Crystal; Space group; Case; Method; Remark; Calculated band gap E_g [eV]; observed
Sn6S5Se; P2/m; -; r²SCAN; -; 0.00; -
silicon(IV) oxide; Cmce; -; HSE06@PBE; -; 7.19; SiO2 (phase not stated): band gap 9.0 eV (indirect)
rubidium triiodoplumbate; Pm-3m; at 2 GPa; HSE; -; 0.99; -
lanthanum oxide chloride; P4/nmm; -; HSE06@PBE; -; 6.18; -
AlInPAs; R3m; +1% biaxial strain in the (0001) plane; HSE06@PBE; -; 1.51; -
Al4As3Sb; Cm; -; HSE; -; 1.73; -
Sn2Sb2Se5; Cm; +1.6% biaxial strain in the (001) plane; GGA-PBEsol; -; 0.00; -
GeSi3O8; C2; +2% biaxial strain in the (001) plane; HSE06@PBE; -; 6.76; -
Al3GaZn6O12; Cm; +2% uniaxial strain along [001], other dimensions held; GGA-PBE; -; 1.42; -
AgLiSe; P4/nmm; -2% biaxial strain in the (001) plane; PBE0; -; 1.63; -
cubic perovskite lanthanum aluminium oxide; -; -; GGA-PBEsol; -; 3.43; LaAlO3 (amorphous): band gap 5.6 eV
CeAsP; P4/nmm; -; GGA-PBE; -; 0.00; -
rutile germanium(IV) oxide; -; -4.5% uniaxial strain along [001], other dimensions held; HSE06@PBE; -; 4.07; unstrained GeO2 (rutile, P42/mnm): optical gap 5.35 eV (direct-allowed transition)
CsCl-type rubidium bromide; -; -; HSE; -; 5.28; RbBr (rocksalt, Fm-3m): band gap 7.4 eV
In5PAs2Sb2; Cm; -3.6% biaxial strain in the (010) plane, other dimensions held; r²SCAN; -; 0.49; -
CdI2-type titanium(IV) telluride; -; +2.4% uniaxial strain along [1-100]; LDA; -; 0.00; unstrained TiTe2 (P-3m1): band gap 0 eV (metallic, no gap)
GaInTe2; P4/ncc; -; rev-vdW-DF2; -; 0.00; -
AlInN2; P3m1; -; HSE06@PBE; -; 2.05; Al0.5In0.5N (alloy, wurtzite, P63mc): optical gap 2.56 eV (film, sputtered on sapphire, degenerate n-type 10^20-10^21 cm-3, Burstein-Moss shifted)
geikielite (magnesium titanium trioxide); R-3; -1% biaxial strain in the (0001) plane; GLLB-SC; -; 5.92; unstrained MgTiO3 (geikielite, R-3): band gap 3.7 eV
anatase-type zirconium(IV) oxide; -; -; HSE06@PBE; -; 5.89; ZrO2 (phase not stated): band gap 5.8 eV
Sn2SiGeO8; Pmmm; +1% uniaxial strain along [100], other dimensions held; r²SCAN; -; 1.71; -
Ni2GeO4F2; Pnma; -; HSEsol; -; 2.07; -
TiHfGeSi3; C2; -1.2% biaxial strain in the (001) plane; PW91; -; 0.00; -
GeSi3C4; P3m1; +1.5% biaxial strain in the (0001) plane; GGA-PBEsol; -; 1.90; -
potassium bromide; Pm-3m; at 4 GPa; GW (G0W0@PBE); -; 7.06; KBr (Fm-3m) at ambient pressure: band gap 7.4 eV
GaIn3Se3S; P3m1; -; PBE+D3(BJ); -; 0.45; -
CdMgTe2; P4/mmm; -1.5% uniaxial strain along [001], other dimensions held; LDA; -; 0.00; -
CdZnGeSiO6; R3; -; HSE06@PBE; -; 4.21; -
ZrAl2SrO6; I-42m; -; mBJ; -; 3.83; -
Sn2NiAg5; Pmm2; +2.4% uniaxial strain along [001]; PW91; -; 0.00; -
ferroelectric sodium nitrite; -; +0.8% uniaxial strain along [001]; HSE06@PBE; -; 4.39; unstrained NaNO2 (Imm2): optical gap 3.14 eV (293.15 K, optical absorption edge)
Sn7MgO8; I4mm; +3.6% shear strain between [100] and [001]; PBE+D3(BJ); doubtful: the gap is so narrow that the bands may be crossed or inverted; 0.04; -